Formula	Symmetry	System	Method	Remark	Result	observed
Pd2EuAs2	P4/mmm	-	LDA	doubtful	electronic density of states near the Fermi level (within about 0.2 eV) 0.819 states/eV per atom; spin polarisation of the electronic states near the Fermi level 47.83 %	-
In2GaAlO6	P-6m2	-	r2SCAN	-	lowest optical phonon frequency at Γ (imaginary shown as negative) 91.53 cm^-1	-
ScLaTe3	P3m1	-	PBE+D3(BJ)	doubtful	⟨ε∞⟩ 8.117; isotropically averaged refractive index n(λ → ∞) 2.849	-
Ti2NbSi6	C222	-	MACE-MPA-0 (machine-learned potential)	-	lowest optical phonon frequency at Γ (imaginary shown as negative) 164.2 cm^-1	-
InOF	Fddd	[100], [010] shear strain component = +2.25%	PET-OMat-S (machine-learned potential)	-	strain energy 1.462 meV/atom; stress in shear 1.569 GPa	-
FeB-type MnB	Pnma	no spin	r2SCAN	doubtful: it includes the strain energy of another functional's geometry	E − EFM (FM-initialized reference) 566.0 meV per Mn atom	-
GaScY6N8	C2/m	uniaxially strained by +1% along [001]	PBE	-	hole effective mass (harmonic mean over directions) 0.414 m0; strain energy 0.939 meV/atom; uniaxial tensile stress (negative in compression) 2.279 GPa	-
HgPb5STe5	Cm	-	PBEsol	-	mean distance d_avg of the 4 nearest atoms from the Pb site 3.079 Å	-
ilmenite-type GeMnO3	R-3	-	LDA	not the ground state	calculated energy gap 0.47 eV	-
Zr5Ge3	P6_3/mcm	uniaxially strained by +3% along [0001]	PBEsol	-	electronic density of states near the Fermi level (within about 0.4 eV) 0.571 states/eV per atom; uniaxial tensile stress (negative in compression) 6.368 GPa	-
Pt2AlAuF12	P-1	-	r2SCAN	-	formation energy -1.94 eV per atom	-
SnZnO2	P4mm	-	PBE+D3(BJ)	doubtful: the cell is unstable against strain in DFT	stiffness matrix element C11 90.84 GPa; stiffness matrix element C12 84.15 GPa; stiffness matrix element C13 9.84 GPa; stiffness matrix element C33 20.56 GPa; stiffness matrix element C44 -5.15 GPa	-
MnNb2B2	P4/mbm	FM ordering	PBEsol	-	formation energy -0.70 eV per atom	-
tetradymite-type Sb2SeTe2	R-3m	+0.75% biaxial strain in the (0001) plane	PBE+D3(BJ)	without LO-TO splitting	maximum zone-center phonon frequency (no LO-TO splitting) 177 cm^-1	unstrained Sb2SeTe2 (rhombohedral tetradymite-type, R-3m): highest zone-centre phonon 168 cm⁻¹ (300 K, polarised micro-Raman)
SnSb2S2Te2	-	sheet, +2% biaxial strain in its plane	revPBE	doubtful	electron affinity χ 4.87 eV	-
alpha-quartz SiO2	-	+0.8% biaxial strain parallel to (0001)	r2SCAN	-	strain energy 0.205 meV/atom; average in-plane normal stress (+ tensile, − compressive) 0.752 GPa	-